DFT results

Ba2Ca2SiGeS8 (Pm) by GGA-PBEsol => direction-averaged hole mass m_h (harmonic mean) 0.685 m_0, highest phonon frequency at q = 0 for the cell used in the calculation 544.2 cm-1
B3As2Sb (P3m1), -2.25% (10-10) biaxial strain by HSE06 hybrid DFT => calculated E_g 1.05 eV
YCuOTe (P4/nmm), at 5 GPa by HSE06 hybrid DFT => volume 17.6 Å3/atom
CaP4 (P21/c) by HISS => calculated E_g 1.38 eV
Mg2NiAg3 (R-3m) by HSE06 hybrid DFT => density of electronic states g(E) within roughly 0.2 eV on either side of the Fermi level 0.325 states/eV per atom
BeAg2SnTe4 (I-42m) by r2SCAN meta-GGA => density of electronic states g(E) within roughly 0.2 eV on either side of the Fermi level 0.095 states/eV per atom
SiGeN2 (Pmn21) by r2SCAN meta-GGA => average high-frequency dielectric constant 5.234, mean long-wavelength refractive index 2.288
HfTeF2 (R3m) by TPSS => direction-averaged hole mass m_h (harmonic mean) 0.308 m_0
Na2LiInCl6 (R3) by PET-MAD-S 1.6 (machine-learned potential) => volume 25.1 Å3/atom
YZn2Al2 (Fmmm) by MACE-MPA-0 (machine-learned potential) => volume 18.6 Å3/atom
BaCaPH (P63mc) by HSE06 hybrid DFT => calculated direct gap E_g,dir 2.488 eV
zirconium orthogermanate (ZrGeO4) (Cmmm), -2.25% (010) biaxial strain, out-of-plane dimension fixed by revM11 => calculated E_g 9.21 eV
NaAuF4 (I4/mcm) by DFT-LDA => volume 12.6 Å3/atom [measured: volume = 13.90 Å³/atom (diffraction)]
LaHfNbO6 (P-31c), +1% (0001) biaxial strain by GGA-PBEsol => strain energy per atom 2.516 meV atom⁻¹, mean in-plane stress σ_∥ (positive = tensile) 2.843 GPa
CdHfO3 (R-3), +2.4% biaxial strain in the (10-10) plane by GGA-PBEsol (remark: without LO-TO splitting) => maximum zone-center phonon frequency (no LO-TO splitting) 627 cm-1
strontium orthogermanate (Sr2GeO4) (P21/m) by r2SCAN meta-GGA => energy difference ΔE with respect to the P21/c phase 70.35 meV atom⁻¹